Simulation summary

Hg5S2SeTe2 (space group I4mm) was studied in optB88-vdW, where its cell volume per atom equals 26 Å^3/atom.
Within PBE+D3(BJ), InBNP (space group R3m) is found to have a cell volume per atom of 14 Å^3/atom.
RuCoAl2 (space group P4/mmm) was studied in PBE, where its cell volume per atom equals 13 Å^3/atom.
Within PBEsol, TaNb3Si3Ge (space group Pm) (+1.2% uniaxial strain along [001]) is found to have a cell volume per atom of 16 Å^3/atom.
Within PET-MAD-S 1.6 (machine-learned potential), Y2In5N7 (space group R-3m) is found to have a cell volume per atom of 13 Å^3/atom.
ScZnAlO4 (space group R3m) (-1% biaxial strain in the (0001) plane) was studied in PBE, where its cell volume per atom equals 11 Å^3/atom.
Within PBEsol+D3, BiSbTe$_{3}$ (space group P3m1) (P = 2 GPa) is found to have a cell volume per atom of 31 Å^3/atom.
Gd$_{8}$O$_{8}$S$_{3}$Te (space group P4/mmm) was studied in PBE+U, where its cell volume per atom equals 18 Å^3/atom.
Within GFN1-xTB (tight binding), ordered Ge$_{0.2}$Si$_{0.8}$ (space group R3m) (ε$_{biax}$ = -1.5% in the (0001) plane) is found to have a cell volume per atom of 22 Å^3/atom.
Zr$_{2}$Ti$_{2}$NbN$_{5}$ (space group Immm) was studied in PBEsol, where its cell volume per atom equals 11 Å^3/atom.
Within PBE, TaSiC$_{2}$ (space group P6$_{3}$mc) (P = 9 GPa) is found to have a cell volume per atom of 12 Å^3/atom.
TiWO5 (space group I4mm) was studied in PET-OMAD-S (machine-learned potential), where its cell volume per atom equals 17 Å^3/atom.
Within EAM (force field), ordered W$_{0.125}$Mo$_{0.875}$ (space group P2/m) is found to have a cell volume per atom of 16 Å^3/atom.
Within PBEsol, Na3V6N11 (space group P4bm) (at 10 GPa) is found to have a cell volume per atom of 11 Å^3/atom.
Within MACE-MPA-0 (machine-learned potential), AlBAs$_{2}$ (space group R3m) is found to have a cell volume per atom of 19 Å^3/atom.
Within MEAM (force field), CsCl-type PdAl (P = 10 GPa) is found to have a cell volume per atom of 13 Å^3/atom.
Within MACE-MPA-0 (machine-learned potential), ordered Hf$_{0.5}$Zr$_{0.5}$ (space group P$\bar{6}$m2) is found to have a cell volume per atom of 23 Å^3/atom.
CaSe$_{3}$ (space group Pmm2) was studied in PBE+D3(BJ), where its cell volume per atom equals 25 Å^3/atom.
Experiment gives unstrained Sn (I41/amd) a volume of 27.05 Å³/atom (diffraction). Within GFN1-xTB (tight binding), elemental tin (space group Fm$\bar{3}$m) (uniaxially strained by +2.4% along [111]) is found to have a cell volume per atom of 20 Å^3/atom.
Within revTPSS, ordered CdS$_{0.5}$Se$_{0.5}$ (space group P3m1) is found to have a cell volume per atom of 27 Å^3/atom.
Ge2SiN4 (space group P21/m) (-3% biaxial strain in the (001) plane) was studied in SevenNet-0 (machine-learned potential), where its cell volume per atom equals 12 Å^3/atom.
Within PBEsol, ordered Hf$_{0.25}$Zr$_{0.75}$Se$_{2}$ (space group Pm) is found to have a cell volume per atom of 23 Å^3/atom.
Experimentally, unstrained Li2GeO3 (Cmc21) has a volume of 10.66 Å³/atom (diffraction). lithium metagermanate (space group Cmc2$_{1}$) (ε$_{biax}$ = -1.6% in the (001) plane) was studied in PET-MAD-S 1.6 (machine-learned potential), where its cell volume per atom equals 10 Å^3/atom.
Measurements on In2PO5 (P-1) find a volume of 12.28 Å³/atom (diffraction). In$_{2}$PO$_{5}$ (space group P$\bar{1}$) was studied in PBEsol, where its cell volume per atom equals 13 Å^3/atom.
BiAlO$_{3}$ (space group Pmm2) (P = 12 GPa) was studied in PBE, where its cell volume per atom equals 11 Å^3/atom.
Within PBEsol, BaWSb2 (space group I4/mmm) is found to have a cell volume per atom of 28 Å^3/atom.
Experimentally, unstrained SrFe2P4O14 (P-1) has a volume of 12.15 Å³/atom (298 K, diffraction). SrFe2P4O14 (space group P-1) (+3% biaxial strain in the (001) plane) was studied in PBEsol (remark: not the ground state), where its cell volume per atom equals 13 Å^3/atom.
Within PBEsol, ordered Sc$_{0.25}$Al$_{0.75}$N (space group Pm$\bar{3}$m) (uniaxially strained by +1% along [110]) is found to have a cell volume per atom of 9 Å^3/atom.
Bi$_{3}$AsSe$_{2}$S (space group Cm) (P = 8 GPa) was studied in PBEsol, where its cell volume per atom equals 22 Å^3/atom.
Within PET-MAD-S 1.6 (machine-learned potential), ordered Hf$_{0.25}$Zr$_{0.75}$S$_{2}$ (space group I$\bar{4}$2m) (P = 1 GPa) is found to have a cell volume per atom of 21 Å^3/atom.
Within PBE, Co$_{2}$Pt$_{3}$PdNi$_{2}$ (space group Pmm2) is found to have a cell volume per atom of 13 Å^3/atom.
Within MACE-MPA-0 (machine-learned potential), CoAgSi$_{2}$ (space group Pmn2$_{1}$) (P = 6 GPa) (remark: doubtful: it relaxed to a cell whose proportions differ from the given one's by over 8%) is found to have a cell volume per atom of 14 Å^3/atom.